compound, symmetry, case, method, volume [Å³/atom], experiment
ZrCa6Se8, No. 225, -1.5% (001) biaxial strain, GGA-PBEsol, 25.7, -
Au2ThRb2S4, No. 12, -, GGA-PBEsol, 25.3, -
SnCdLi2S3Se, No. 8, -, r2SCAN meta-GGA, 23.5, -
Cd2Ga2O5, R3m, -, GGA-PBEsol, 12.5, -
Ta3Sb2, R-3m, -, MACE-MPA-0 (machine-learned potential), 20.6, -
SiGeN2, No. 31, -, PET-OMat-S (machine-learned potential), 13.9, -
InSc2Al, No. 47, -, r2SCAN meta-GGA, 20.8, -
Sr3OS2, No. 164, -, r2SCAN meta-GGA, 23.8, -
Cu3Al, No. 166, -, r2SCAN+D4, 11.9, -
Al3CuRu2, No. 38, -, r2SCAN meta-GGA, 13.5, -
S, Cmcm, at 8 GPa, SCAN+rVV10, 18.9, S (Fddd) at ambient pressure: volume = 25.52 Å³/atom (diffraction)
silicon, No. 206, +2.4% uniaxial strain parallel to [111], Stillinger-Weber (force field), 17.8, unstrained Si (Ia-3): volume = 18.26 Å³/atom (diffraction)
Al2Se5, No. 87, -, PBEsol+D3(BJ)-ATM, 22.2, -
Ni2ZrSi2, No. 139, -2.25% (110) biaxial strain, r2SCAN meta-GGA, 13.2, unstrained Ni2ZrSi2 (I4/mmm): volume = 13.61 Å³/atom (diffraction)
PoCl, C2/m, +0.75% biaxial strain in the (001) plane, rVV10, 31.4, -
GaAlN2, R3m, -, N12, 10.7, -
Al4Ga3InP8, No. 160, -, GFN1-xTB (tight binding), 22.3, -
L12 Fe3Ga, Pm-3m, -, vdW-DF2, 13.0, volume = 12.67 Å³/atom (diffraction)
Ag2SiS3, No. 9, -, GGA-PBEsol, 20.4, -
CuV2, No. 69, -, HSE06 hybrid DFT, 12.7, -
Zn5CdSe6, No. 156, -, PET-MAD-S 1.6 (machine-learned potential), 23.7, -
Ca2BaI6, No. 162, -, PET-MAD-S 1.6 (machine-learned potential), 46.0, -
Sn3NbS8, No. 164, -, DFT-LDA, 21.3, -
PtPdH6, No. 148, -, SevenNet-l3i5 (machine-learned potential), 8.7, -
Cu3Rb2KAs2, No. 166, -, GGA-PBEsol, 25.7, -
B2 FeCo, -, -, DFT-LDA, 10.6, volume = 11.66 Å³/atom (diffraction)
Zr2SSe2Te, No. 6, +2.4% uniaxial strain parallel to [001], rVV10, 27.5, -
CdAg2GeSe2Te2, No. 5, +1% uniaxial strain parallel to [010], GGA-PBEsol, 28.3, -
SnTaNbO6, Cm, -1% biaxial strain in the (001) plane, SevenNet-l3i5 (machine-learned potential), 14.9, -
B19 PdTi, No. 51, -, TM, 15.3, PdTi (Pm-3m): volume = 16.08 Å³/atom (diffraction)
CrSe, P63/mmc, -, HSE06 hybrid DFT, 19.3, volume = 17.97 Å³/atom (diffraction)
GaFeCo2, No. 123, -, TM, 11.3, GaFeCo2 (Fm-3m): volume = 11.80 Å³/atom (diffraction)